MoWTe4, sheet, -0.75% biaxial strain in its plane / Stillinger-Weber (force field) (remark: without LO-TO splitting) / top zone-centre optical mode 315 cm⁻¹
FeCl2 (R-3m), (0001) biaxial strain, ε = +1.5% / LDA (VWN) / electronic density of states near the Fermi level (within about 0.2 eV) 0.914 states/eV per atom / mean Fermi speed 1.235 10⁵ m/s / spin polarization around the Fermi energy -100 % / maximum local spin moment 3.499 μ_B [experimental value: unstrained FeCl2 (hexagonal, R-3m): ordered moment = 4.4 μB (for Fe, neutron diffraction)]
TiHfCN (P4/mmm) / PET-OMAD-S (machine-learned potential) / c44 145.2 GPa / Poisson's ratio (Voigt–Reuss–Hill average) 0.215 / speed of sound (longitudinal, polycrystalline) 7.025 km s⁻¹ / S-wave velocity of the polycrystalline material 4.232 km s⁻¹ / elastic Debye temperature θD 629.5 K [experimental value: TiHfCN (alloy, Fm-3m): Poisson's ratio = 0.21 (sound velocity)]
WO2 (P21/c) / DFT-r2SCAN / volume 10.0 Å^3/atom [experimental value: volume = 11.09 Å³/atom (diffraction)]
LiTaO3 (R-3c) / DFT (LDA) / calculated band gap 3.01 eV [experimental value: LiTaO3 (R3c): band gap = 4.7 eV]
NaMgF3 (Pm-3m) / PBE+D3(BJ) / volume 12.1 Å^3/atom [experimental value: NaMgF3 (Pnma): volume = 11.25 Å³/atom (250 K, diffraction)]
cubic LaAlO3 (Pm-3m) / SevenNet-l3i5 (machine-learned potential) / speed of sound (longitudinal, polycrystalline) 7.359 km s⁻¹ / S-wave velocity of the polycrystalline material 4.202 km s⁻¹ / elastic Debye temperature θD 623.9 K
perovskite CaMnO3 (Pnma), antiferromagnetic order between adjacent (001) planes / DFT-PBE / magnetic moment 0.00 μ_B/atom
CaCN2 (R-3m), shear strain of +1.5% between the [0001] and [1-100] directions / HSE06@PBE / calculated band gap 4.74 eV
t-HfO2 / PET-MAD-S 1.6+D3(BJ) (machine-learned potential) / c44 21.78 GPa / Poisson's ratio (Voigt–Reuss–Hill average) 0.345 [experimental value: HfO2 (phase not stated): Poisson's ratio = 0.2]
MoP2 (C2/m) / PBEsol+SOC / electronic density of states near the Fermi level (within about 0.2 eV) 0.222 states/eV per atom
bcc Ta / DFT-PBEsol / volume 17.7 Å^3/atom [experimental value: volume = 18.01 Å³/atom (diffraction)]